According to r²SCAN, Si2CGe [Cmm2] (+1% uniaxial strain along [001]) has a unit-cell edge length a of 6.981 Å, a lattice parameter b of 14.01 Å, a unit cell dimension c of 4.948 Å, a crystallographic density D<sub>x</sub> of 3.866 g/cm³, a mean nearest-neighbor separation of 2.063 Å and a min. C–1NN distance of 1.935 Å.
At the GGA-PBEsol level, Al3B4N7 [R3m] (-1% uniaxial strain along [11-20]) shows a V/N of 7.8 A^3/atom.
According to optB88-vdW, PbMn2F6 [P-31m] (spins ferromagnetic) has a largest local magnetic moment (spin contribution) of 4.610 μ_B.
At the PET-OMAD-S (machine-learned potential) level, Mg3RuPd2Si3 [P-62m] shows a minimum optical phonon frequency ω<sub>min</sub> at the Γ point (imaginary modes negative) of 103.5 cm-1.
According to r²SCAN, SrCaNI [P-3m1, trigonal] (remark: doubtful) has a directionally averaged hole effective mass (harmonic mean) of 4.481 mₑ.
At the r²SCAN level, BeHg<sub>4</sub>Te<sub>5</sub> [I-4, tetragonal] (+1.6% biaxial strain in the (001) plane) shows a computed energy band gap of 0.15 eV.
At the PBEsol+D3(BJ) level, Sn3Si3N8 [Pm] shows a computed energy band gap of 1.75 eV.
At the optB88-vdW level, SrTlO<sub>6</sub>Br [P312, trigonal] shows a V/N of 15.3 A^3/atom.
According to GGA-PBEsol, Ca<sub>2</sub>CrAs<sub>3</sub> [P-1, triclinic] has a bulk modulus of 51 GPa.
At the LDA level, CaMnAs [P4/nmm, tetragonal] (at 4.5 GPa) shows a magnetization M of 0.66 μ_B/atom.
According to r²SCAN, NbTi<sub>4</sub>N<sub>5</sub> [I4/mmm, tetragonal] has a stiffness matrix element C33 of 637.2 GPa, a stiffness matrix element C44 of 156.7 GPa, a ν (Hill average) of 0.241, an aggregate compressional wave velocity V<sub>P</sub> of 9.578 km s⁻¹, a shear sound speed (polycrystalline) of 5.593 km s⁻¹ and a θ<sub>D</sub> from the mean sound velocity of 864.0 K.
According to DD-PBE0, Al<sub>2</sub>SbP [I-42d, tetragonal] (at 0.5 GPa) has a computed lowest direct band-gap energy E<sub>dir</sub> of 1.222 eV and a median energy of optical excitations of 4.720 eV.
At the LDA level, NpAl<sub>3</sub> [Pm-3m, cubic] (+4.5% uniaxial strain along [110]) (remark: not the ground state) shows an electronic DOS in a window of about ±0.2 eV centered on the Fermi energy of 1.879 states/eV per atom, an average band velocity magnitude at E<sub>F</sub> of 1.160 10⁵ m/s, a spin polarization near E<sub>F</sub> of 74.89 %, a largest local magnetic moment (spin contribution) of 3.343 μ_B, a ΔE vs. the undeformed cell of 15.64 meV/atom and a stress along the uniaxial loading direction (positive for tension) of 5.884 GPa. Experiment gives unstrained NpAl3 (AuCu3 type, Pm-3m) an ordered moment of 1.2 μB (for Np, neutron diffraction or Mössbauer).
According to HSE, In3B4N6As [R3m] has a computed energy band gap of 0.00 eV.
At the MS-PBEl level, Yb3Ag2HgGe3 [Amm2] (remark: 4f levels left out) shows a computed energy band gap of 0.00 eV.
According to HSE03, MgAl<sub>2</sub>Se<sub>2</sub>Te<sub>2</sub> [C2, monoclinic] has a computed lowest direct band-gap energy E<sub>dir</sub> of 2.611 eV.
At the r²SCAN level, Ba<sub>2</sub>Zn<sub>2</sub>PBiO [Cm, monoclinic] shows a V/N of 24.5 A^3/atom.
At the r²SCAN level, Mg6MnO8 [Fm-3m] (+1% uniaxial strain along [001], other dimensions held) shows a largest local magnetic moment (spin contribution) of 2.667 μ_B.
According to PET-OMAD-S (machine-learned potential), Sn<sub>2</sub>Si<sub>6</sub>C<sub>7</sub>Ge [R3m, rhombohedral] has a minimum optical phonon frequency ω<sub>min</sub> at the Γ point (imaginary modes negative) of 59.52 cm-1.
At the r²SCAN level, In<sub>8</sub>N<sub>4</sub>P<sub>2</sub>SbAs [Cm, monoclinic] shows an enthalpy of formation of 0.03 eV/atom.
According to rev-vdW-DF2, PbPt<sub>2</sub>S<sub>3</sub>Se<sub>3</sub> [Cm, monoclinic] has an enthalpy of formation of -0.33 eV/atom.
At the HSE06+D3 level, monofluorosilane (SiH<sub>3</sub>F) [P2<sub>1</sub>/c, monoclinic] (+2.25% shear strain between [001] and [010]) (remark: doubtful) shows a directionally averaged hole effective mass (harmonic mean) of 2.746 mₑ.
According to r²SCAN, AmAs [R-3m, rhombohedral] (remark: not the ground state; doubtful) has a stiffness matrix element C44 of 52.28 GPa, a highest zone-center phonon frequency of the computed cell of 150.8 cm-1, a ν (Hill average) of 0.254, an aggregate compressional wave velocity V<sub>P</sub> of 3.314 km s⁻¹, a shear sound speed (polycrystalline) of 1.902 km s⁻¹ and a θ<sub>D</sub> from the mean sound velocity of 210.7 K.
At the r²SCAN level, C4H10Cl2N6O4Zn [P21/c] (at 4 GPa) shows a V/N of 9.0 A^3/atom. Experiment gives C4H10Cl2N6O4Zn (P21/c) at ambient pressure a volume of 10.23 Å³/atom (diffraction).